Calculated properties

Q: What does DFT-PBEsol give for Cu3Mg2CdSb4 (copper magnesium cadmium antimonide) (#111) (at 8 GPa)?
A: The volume change is -10.17 %.

Q: What does DFT (r2SCAN) give for cubic BaTiO3 (#221) (-0.8% uniaxial strain along [110]) (remark: without LO-TO splitting)?
A: The highest-frequency Γ mode without LO–TO splitting is 478 cm-1.
Measurements on unstrained BaTiO3 (P4mm) find a highest zone-centre phonon of 515 cm⁻¹ (single crystal, Raman).

Task: estimate the GFN1-xTB (tight binding) result for SnGeC14 (P-42m).
Answer: hole effective mass (harmonic mean over directions) 0.517 mₑ, GH 227.5 GPa, aggregate Young's modulus Y (VRH) 566.5 GPa, elastic stiffness constant C11 608.5 GPa and elastic stiffness constant C12 249.1 GPa

Q: What does DFT-PBE give for ordered Sn0.5Ge0.25Si0.25 (#25) (remark: doubtful)?
A: The DOS near EF (about ±0.2 eV) is 0.053 states/eV per atom.

Task: estimate the DFT-PBE result for intermetallic Zr2Co2In (#127).
Answer: mean atomic volume 17.1 Å3/atom

Q: What does rSCAN give for a free-standing 2D crystal of NbWMo2S5Se3?
A: The DOS near EF (about ±0.2 eV) is 0.308 states/eV per atom.

Q: What does PET-OMat-S (machine-learned potential) give for intermetallic RhRu2Ni (#156)?
A: The K0 is 250 GPa.

Q: What does PET-OMAD-S (machine-learned potential) give for intermetallic TaCo3 (#166) (+2.4% biaxial strain in the (0001) plane)?
A: The mean atomic volume is 11.9 Å3/atom.
In the lab, unstrained TaCo3 (R-3m) shows a volume of 12.21 Å³/atom (diffraction).

Q: What does DFT-PBE give for intermetallic FeNi4 (#12) (+1.6% uniaxial strain along [100], other dimensions held)?
A: The net magnetization is 1.02 μ_B/atom.
Experimentally, unstrained Fe0.2Ni0.8 (alloy, Fm-3m) has a saturation moment per atom of 1.04 μB.

Q: What does Vashishta (force field) give for orthorhombic tridymite (SiO2) (C2221) (-0.75% biaxial strain in the (001) plane)?
A: The mean atomic volume is 14.2 Å3/atom.
Measurements on unstrained SiO2 (C2221) find a volume of 15.08 Å³/atom (diffraction).

Q: What does hybrid DFT (HSE06) give for cubic SrTiO3 (#221) (+2% biaxial strain in the (001) plane, other dimensions held)?
A: The calculated lowest direct bandgap is 3.440 eV.
Experimentally, unstrained SrTiO3 (cubic perovskite, Pm-3m) has a smallest direct gap of 3.75 eV.

Q: What does rSCAN give for Na2VNbO6 (sodium vanadium niobium oxide) (#225)?
A: The calculated band-gap energy is 0.83 eV.

Q: What does DFT (LDA) give for InGaN2 (P3m1)?
A: The mean atomic volume is 13.1 Å3/atom.

Task: estimate the HSE06@PBE result for Ba2ZrSnO6 (barium zirconium tin oxide) (#65) (on the lattice of Pb2ZrSnO6).
Answer: calculated band-gap energy 5.36 eV
As measured, unstrained BaZr0.5Sn0.5O3 (alloy, Pm-3m) has a band gap of 4.2 eV (UV-vis diffuse reflectance at room temperature).

Task: estimate the DFT-PBE result for AlB2-type ZrB2 (-3.6% biaxial strain in the (0001) plane, other dimensions held).
Answer: DOS near EF (about ±0.2 eV) 0.093 states/eV per atom, strain energy Es 57.02 meV atom⁻¹ and mean biaxial stress (tension positive) -26.07 GPa

Task: estimate the MACE-MPA-0 (machine-learned potential) result for ordered CdSe0.2Te0.8 (#160).
Answer: GH 11.97 GPa, aggregate Young's modulus Y (VRH) 32.14 GPa, elastic stiffness constant C11 54.16 GPa, elastic stiffness constant C12 25.77 GPa, elastic stiffness constant C13 21.83 GPa and elastic stiffness constant C33 59.54 GPa

Q: What does BLYP give for intermetallic MnFePtNi5 (#25) (remark: doubtful: it includes the strain energy of another functional's geometry)?
A: The formation enthalpy is -0.09 eV per atom.

Q: What does DFT-PBEsol give for cubic CdF2 (-1.5% uniaxial strain along [110])?
A: The electron effective mass is 0.37 mₑ.
In the lab, unstrained CdF2 (Fm-3m) shows an electron mass of 0.4 m_e.

Q: What does HSE06@PBE give for ordered AlP0.5Sb0.5 (#156) (-1% uniaxial strain along [11-20])?
A: The calculated lowest direct bandgap is 0.888 eV.

Q: What does DFT-PBE give for Ba2CdB6O12 (#148) (+3% shear strain between [1-100] and [0001])?
A: The electron effective mass is 0.59 mₑ.

Q: What does hybrid DFT (HSE06) give for a free-standing 2D crystal of ordered W0.5Mo0.5O3 (+3% biaxial strain in its plane) (remark: doubtful)?
A: The electron affinity is 7.95 eV.

Q: What does SevenNet-l3i5 (machine-learned potential) give for Li2CdZnF6 (lithium cadmium zinc fluoride) (#146)?
A: The formation enthalpy is -2.56 eV per atom.

Task: estimate the HSE06+D3(BJ)-ATM result for In2WO6 (indium tungsten oxide) (#136) (+2% biaxial strain in the (001) plane).
Answer: calculated lowest direct bandgap 2.942 eV

Q: What does PBE+U give for Co2SnWO7 (cobalt tin tungsten oxide) (#8) (remark: doubtful)?
A: The hole effective mass (harmonic mean over directions) is 3.979 mₑ.